Simulation summary

Calculations on TaCoNiAl5 in Pmm2, orthorhombic with hybrid DFT (HSE06) yield a compression modulus of 147 GPa.

With DFT (PBEsol), we obtain for Sc8In2AlGa in Imm2, orthorhombic (under biaxial strain of +1.5% in the (100) plane) a density of electronic states g(E) within roughly 0.4 eV on either side of the Fermi level of 1.161 states/eV per atom, an energy relative to the unstrained structure of 3.871 meV atom⁻¹ and a mean in-plane stress (negative in compression) of 1.837 GPa.

Calculations on C4H11NO2Te in Pmn21 (at 6 GPa) with HSE06+BSE yield a n(589 nm) with excitonic effects of 2.021.

Experiment gives Mn4N (Pm-3m) an ordered moment of 3.53 μB (ε, for Mn, 300 K, corner site Mn I (0,0,0), neutron diffraction). With BLYP, we obtain for tetramanganese nitride in Pm-3m, cubic (remark: doubtful) a density of electronic states g(E) within roughly 0.2 eV on either side of the Fermi level of 0.953 states/eV per atom, a spin polarization near the Fermi level of 58.81 % and a maximum site-projected spin moment of 3.162 μ_B.

With DFT (PBEsol), we obtain for Ca3MnBi2O9 in P-3m1 (remark: without LO-TO splitting) a highest optical phonon frequency at Γ of 659 cm⁻¹.

Calculations on PrAlH6 in R-3m with WC yield a magnetic moment per atom of 0.25 μB per atom.

With DFT (r2SCAN), we obtain for Y2Pt2In in P4/mbm, tetragonal (under biaxial strain of +3% in the (001) plane) a unit-cell edge length a of 7.999 Å, a lattice constant c of 3.544 Å, a mass density of 10.00 g/cc, a mean nearest-neighbour distance of 2.943 Å, a minimum first-shell distance around Y of 2.893 Å and a longest Y–neighbour distance in the first coordination sphere of 2.986 Å.

Calculations on ScHfAu4Si2 in Amm2, orthorhombic with SevenNet-0 (machine-learned potential) (remark: doubtful: it relaxed to a cell whose proportions differ from the given one's by over 8%) yield a compression modulus of 128 GPa.

With hybrid DFT (HSE06), we obtain for ordered Ba0.25Ca0.75O in Cmmm, orthorhombic a calculated smallest direct gap of 4.383 eV.

Calculations on Nb3Si5C8 in P3m1, trigonal (pressure: 4 GPa) with DFT (r2SCAN) yield a unit-cell edge length a of 3.163 Å, a lattice constant c of 21.45 Å, a mass density of 4.602 g/cc, a mean nearest-neighbour distance of 1.925 Å, a minimum first-shell distance around Nb of 2.020 Å and a longest Nb–neighbour distance in the first coordination sphere of 2.197 Å.

Calculations on TaNb3N4 in P21/m (at 6 GPa) with SevenNet-l3i5 (machine-learned potential) yield a V/N of 10.9 A^3/atom.

In experiments on unstrained MnGe (cubic B20 (FeSi type), P213), the saturation moment per atom is 1 μB (ceramic, high-field magnetisation). Calculations on MnGe in P213 (+3% uniaxial strain along [001]) with DFT (r2SCAN) yield a magnetic moment per atom of 1.14 μB per atom.

Measurements on Sb2O5 (phase not stated) find a band gap of 3.0 eV (anodic passive film on the metal). With hybrid DFT (HSE06), we obtain for antimony(V) oxide in C2/c, monoclinic a calculated band gap of 2.22 eV.

With WC, we obtain for SrOsF6 in R-3, rhombohedral (fixed BaOsF6 cell) a maximum site-projected spin moment of 1.449 μ_B.

With r2SCAN+D3(BJ), we obtain for C30H36Br2N2S4 in P-1, triclinic a V/N of 10.5 A^3/atom.

With SCAN, we obtain for CuAsN2 in P1, triclinic (remark: doubtful: it includes the strain energy of another functional's geometry) a ΔE relative to the I-42d configuration of 169.3 meV atom⁻¹.